Simulation summary

alpha-quartz silicon dioxide, uniaxial [0001] strain of +1.2% by PET-MAD-S 1.6 (machine-learned potential) => cell volume per atom 12.8 Å^3/atom [experiment: unstrained SiO2 (P3221): volume = 12.56 Å³/atom (diffraction)]
Zr2Ag (space group I4/mmm), +1.5% biaxial strain in the (001) plane by PET-OMat-S (machine-learned potential) => cell volume per atom 21.7 Å^3/atom [experiment: unstrained Zr2Ag (I4/mmm): volume = 21.08 Å³/atom (diffraction)]
rubidium azide (space group No. 123), at 12 gigapascals by PET-MAD-S 1.6+D3(BJ) (machine-learned potential) => cell volume per atom 14.4 Å^3/atom
RhRu3 (space group No. 187) by LDA => cell volume per atom 13.1 Å^3/atom